Simulation summary

LDA predicts that Be$_2$CdZnTe$_3$Se(010) (Cm) (d$_{slab}$ = 4.1 Å) has a conduction band minimum below the vacuum level of 2.97 eV. GFN1-xTB (tight binding) predicts that a neutral S-on-Mo antisite (S$_\text{Mo}$) (site 1 of 2) in NbMo$_2$S$_3$Se$_3$ (P3m1) (36-atom host supercell) has a DOS near E$_F$ (about ±0.4 eV) of 0.518 states/eV per atom. PW91 predicts that rock-salt PbSe(001) (d$_{slab}$ = 18.3 Å) has a conduction band minimum below the vacuum level of 3.73 eV. Experiment gives PbSe (Fm-3m) an electron affinity of 4.2 eV. PBE predicts that the (11-20) surface of NiAgAl2 (R3m) (7.1 Å film) has a work function of 4.13 eV. r2SCAN predicts that t-HfO$_2$ has a lattice parameter a of 3.561 angstrom, a lattice constant c of 5.173 angstrom, a ρ of 10.65 g/cm^3, a mean nearest-neighbor separation of 2.051 angstrom and a minimum nearest-neighbour distance of 2.051 angstrom. As measured, HfO2 (tetragonal, P42/nmc) has a density of 10 g/cm³ (high-temperature form). LAK predicts that Sr$_4$Li$_4$Al$_3$Sn (P3m1) has a DOS near E$_F$ (about ±0.4 eV) of 0.515 states/eV per atom. PBEsol predicts that the (010) surface of NaMnH4 (Cmmm) (13.5 Å film) has a surface energy σ of 0.10 J m⁻². PET-MAD-S 1.6 (machine-learned potential) predicts that a neutral Mo-on-S antisite (Mo$_\text{S}$) (3-fold site) in MoS$_3$ (Imma) (Mo-rich environment, 32 atoms per supercell) has an E$_{form}$ of 0.61 eV. r2SCAN predicts that HfAl$_4$NbC$_6$ (C2/m) (remark: doubtful: it includes the strain energy of another functional's geometry) has a ΔE$_f$ of 0.02 eV per atom. PBEsol predicts that Ga$_3$AlN$_2$P$_2$ (Cm) (remark: without LO-TO splitting) has a highest-frequency Γ mode without LO–TO splitting of 656 cm⁻¹. PBE0@PBE gives a 2D form of HfZrSe$_4$ (C2/m) (thickness of 2 layers) (remark: doubtful: the step to a band edge, which was taken from another method's bands, may not hold here) a theoretical E$_{gap}$ of 1.73 eV. PBEsol gives HfZr$_3$ (P6$_3$/mmc) a lattice parameter a of 6.351 angstrom, a lattice constant c of 5.085 angstrom, a ρ of 8.453 g/cm^3, a mean nearest-neighbor separation of 3.132 angstrom and a minimum nearest-neighbour distance of 3.132 angstrom. PBE gives SiGeN$_2$O(100) (P2$_1$) (d$_{slab}$ = 9.7 Å) a conduction band minimum below the vacuum level of 4.06 eV. PBE gives AgCuAl$_2$(11$\bar{2}$0) (R3m) (d$_{slab}$ = 8.6 Å) a work function of 4.07 eV. r2SCAN gives Bi incorporated on the Ge sublattice (Bi$_\text{Ge}$) (site 3 of 3) in Ge$_3$Si$_3$N$_8$ (Cc) (sublattice concentration 1/6) (remark: doubtful) a net spin magnetic moment per cell of 1 Bohr magnetons. PBEsol gives RuCuBC (Amm2) a ΔE$_f$ of 0.41 eV per atom. PET-OMat-S+D3(BJ) (machine-learned potential) predicts that ZnTe(110) (d$_{slab}$ = 10.9 Å) has a surface energy σ of 0.46 J m⁻². As measured, it has a surface energy of 0.56 J/m² ((110) face, fracture energy, fracture experiments). PBE+D3(BJ) predicts that a 2D form of Bi$_3$SbTe$_6$ (Cm) (1 ML) has a mean nearest-neighbor separation of 3.055 angstrom, a geometric thickness (center to center of the outermost atoms) of 7.556 angstrom, a lattice parameter a of 4.319 angstrom and a b lattice parameter of 7.494 angstrom. PBE gives infinite-layer SrFeO$_2$ a lattice parameter a of 3.910 angstrom and a lattice constant c of 3.540 angstrom. As measured, it has a = 3.991, c = 3.475 Å (295 K, synchrotron powder X-ray diffraction). r2SCAN gives a (100)-cut slab of PdNiInSb (film thickness ~7 Å, plane indexed on the ordered lattice) a work function of 4.51 eV. PBE+rVV10L predicts that Ta4C3P (Pm-3m) has a DOS near E$_F$ (about ±0.4 eV) of 0.375 states/eV per atom. LDA predicts that the (10-10) surface of Cd3MgZn2O6 (P31m) (10.1 Å film) has an E$_{vac}$ − E$_{VBM}$ of 5.89 eV. PBE+D3 gives CsRbAgInCl$_6$ (F$\bar{4}$3m) a theoretical E$_{gap}$ of 0.99 eV. SevenNet-0 (machine-learned potential) predicts that MgZnSi2O6 (R3) has a K$_0$ of 178 GPa. r2SCAN gives a 2D form of AlN an E$_{vac}$ − E$_{VBM}$ of 5.56 eV. r2SCAN predicts that YRh$_2$Ge$_2$ (I4/mmm) has a DOS near E$_F$ (about ±0.4 eV) of 0.458 states/eV per atom. PET-OMat-S+D3(BJ) (machine-learned potential) gives ZnPS$_3$ (C2/m) a mean atomic volume of 19.5 A^3/atom. PBE+D3(BJ) predicts that a sheet of GeP (C2/m) (1 layer) has an E$_{vac}$ − E$_{VBM}$ of 5.61 eV. PBE predicts that InGaAlAs$_3$(11$\bar{2}$0) (P3m1) (d$_{slab}$ = 4.1 Å) has an E$_{vac}$ − E$_{VBM}$ of 5.29 eV. LDA predicts that In$_4$AsP$_3$ (Amm2) has a theoretical E$_{gap}$ of 0.31 eV. PBE gives V substituting for Mo (next to 8 Al and 4 Cu) in Mo2CuAl5 (P4/mmm) (25% V) a lattice parameter a of 3.769 angstrom, a lattice constant c of 8.281 angstrom, a doped-site bond distance d$_{avg}$, averaged over the 12 nearest neighbours of 2.699 angstrom and a relative variation of the volume per atom of -0.567 %. r2SCAN gives Pd(111) (d$_{slab}$ = 11.2 Å) (remark: doubtful: it includes the strain energy of another functional's geometry) a surface energy σ of 1.54 J m⁻². Measurements on Pd (fcc, Fm-3m) find a mean surface energy of 2.1 J/m².